Simulation summary

[DFT (LDA)] cubic MgTiIrAl (F-43m), (110)-oriented surface, 13.1 Å thin film (remark: doubtful: it includes the strain energy of another functional's geometry): surface energy per unit area = 2.0 J m-2
[optB88-vdW] trigonal HfZr3Se6Te2 (P3m1), V_Se^{0} defect (site 2 of 6), calculated in a cell of 36 atoms: electronic density of states near the Fermi level (within about 0.4 eV) = 0.361 states/eV per atom
[hybrid DFT (HSE06)] triclinic NaIBr3 (P-1), (100)-oriented surface, 11.1 Å thin film: calculated bandgap energy = 2.4 eV
[OFR2] tetragonal IrAl5 (I4/mcm): electronic density of states near the Fermi level (within about 0.4 eV) = 0.300 states/eV per atom
[MS0] orthorhombic Ga6NP5 (C222), Cu_i^{0} defect, 24-atom cell, chemical potentials of the pure elements (remark: doubtful: it includes the strain energy of another functional's geometry): formation enthalpy = 2.3 eV
[r2SCAN+D3(BJ)-ATM] Hf2S3Se (Pm), neutral Se interstitial, 24-atom cell: calculated largest energy gap near the Fermi level = 1.038 eV, calculated energy gap between occupied and unoccupied states = 1.038 eV
[DFT (r2SCAN)] La4SnSbSe2 (P2/m), neutral La vacancy (next to 1 Sb, 3 Se and 2 Sn), 32-atom cell: electronic density of states near the Fermi level (within about 0.4 eV) = 0.345 states/eV per atom
[DFT (PBEsol)] P4N3Cl11 (R3), C substituting for N, 1 in 6: substitution energy = 3.7 eV
[hybrid DFT (HSE06)] cubic Sc4As3Se (Pm-3m): ΔEf = -1.7 eV/atom
[SevenNet-l3i5 (machine-learned potential)] TaPd2 (Immm), As substituting for Pd, 1 in 18: substitution energy = 0.2 eV
[PET-MAD-S 1.6 (machine-learned potential)] rhombohedral Cd3Zn2S2Se3 (R3m) (remark: without LO-TO splitting): highest Γ-point phonon frequency = 323 cm⁻¹
[DFT (r2SCAN)] tetragonal Zr3Co2Zn (P4/mmm), N_i^{0} defect, calculated in a cell of 24 atoms: electronic density of states near the Fermi level (within about 0.4 eV) = 0.830 states/eV per atom
[DFT (r2SCAN)] tetragonal BeCdSn2As4 (I-42m), Mg_Be defect, site fraction 1/5: substitution energy = -0.4 eV
[r2SCAN+rVV10] Na5InO4 (Pmmn) (remark: doubtful: it includes the strain energy of another functional's geometry): ΔEf = -1.6 eV/atom
[DFT (PBEsol)] rhombohedral Sc4AgZn2Al (R-3m), V_Zn^{0} defect, 32-atom cell, chemical potentials of the pure elements: formation enthalpy = 1.7 eV
[DFT (r2SCAN)] Sr2IrZn (R3m): electronic density of states near the Fermi level (within about 0.4 eV) = 0.562 states/eV per atom
[DFT (r2SCAN)] tetragonal La2Pd4NiSb3 (P-4m2), V_La^{0} defect, 30-atom cell, chemical potentials of the pure elements: formation enthalpy = 4.4 eV
[HSE12] monoclinic Mg2Zn2S3Te (Cm), (010)-oriented surface, 6.0 Å thin film: calculated smallest valence-to-conduction band gap at the same k-point = 3.656 eV
[DFT (r2SCAN)] monoclinic V4Rh (C2/m): smallest interatomic separation = 2.478 angstrom
[DFT (LDA)] orthorhombic RbBeCl3 (Cmc2_1), (010)-oriented surface, 20.6 Å thin film (remark: doubtful: it includes the strain energy of another functional's geometry): surface energy per unit area = 0.2 J m-2
[SOGGA] Zn2AlNO2 (Cmc21), Ga substituting for Zn, 1 in 12: calculated largest energy gap near the Fermi level = 1.607 eV, calculated energy gap between occupied and unoccupied states = 0.000 eV
[r2SCAN+SOC] orthorhombic Ag3BrI2 (Imm2), (010)-oriented surface, 20.2 Å thin film: ionization energy = 5.9 eV
[MACE-MPA-0 (machine-learned potential)] rhombohedral RhTeS2 (R-3m): atomic volume = 22 Å^3/atom
[HISS] monoclinic Ba2InSbSe5 (P2_1): calculated largest energy gap near the Fermi level = 1.801 eV, calculated energy gap between occupied and unoccupied states = 1.801 eV [experiment: Ba2InSbSe5 (Cmc21): band gap 1.92 eV (powder)]
[r2SCAN+rVV10] tetragonal NiHfAs2 (P4/nmm), (100)-oriented surface, 5.7 Å thin film: surface energy per unit area = 1.6 J m-2
[hybrid DFT (HSE06)] monoclinic Cu2CdGeSeS3 (Cm): median optical excitation energy = 5.687 eV
[optB88-vdW] tetragonal Mn2PtGe (P4/mmm), In_Ge defect, site fraction 1/8 (remark: doubtful: it includes the strain energy of another functional's geometry): substitution energy = 0.4 eV
[HSE12s] tetragonal PtAu (P4/nmm): calculated bandgap energy = 0.0 eV [experiment: Au0.5Pt0.5 (alloy): band gap 0 eV (metallic, no gap)]
[SevenNet-0 (machine-learned potential)] orthorhombic Ta5W6Mo (Immm), (001)-oriented surface, 6.8 Å thin film: surface energy per unit area = 3.4 J m-2
[SevenNet-l3i5 (machine-learned potential)] orthorhombic CaMg3O4 (Pmmm), O_i^{0} defect, 32-atom cell, chemical potentials of the pure elements: formation enthalpy = 1.0 eV
[SCAN+rVV10] triclinic Tl2GeSe3 (P-1), As_Se defect (site 2 of 3), site fraction 1/18 (remark: doubtful: it includes the strain energy of another functional's geometry): substitution energy = 1.9 eV
[DFT (r2SCAN)] triclinic BaLaMnNbO6 (P1), V_O^{0} defect (site 1 of 6), calculated in a cell of 30 atoms (remark: not the ground state): total spin moment ms of the cell = 13 μB, maximum site-projected spin moment = 4.270 μB